crystal, symmetry, case, experiment, theory, remark, result
Li2NbBiO6, R3, +3.6% (0001) biaxial strain, -, PBE, -, volume 13.1 Å³/atom
rock-salt chromium nitride, Fm-3m, -, "ordered moment 2.4 μB (for Cr, in the orthorhombic phase below the Néel point, by neutron diffraction)", LDA, not the ground state, DOS within ~0.2 eV of EF 0.867 states/eV per atom; average Fermi velocity 3.272 10⁵ m/s; spin polarisation near the Fermi level 25.26 %; largest local magnetic moment (spin contribution) 1.437 μ_B
WSiC2, P3m1, -, -, SevenNet-l3i5 (machine-learned potential), -, E_f 0.16 eV atom⁻¹
Mn, Im-3m, -, "Mn (I-43m): volume 12.21 Å³/atom (298 K, diffraction)", optB86b-vdW, not the ground state, volume 10.6 Å³/atom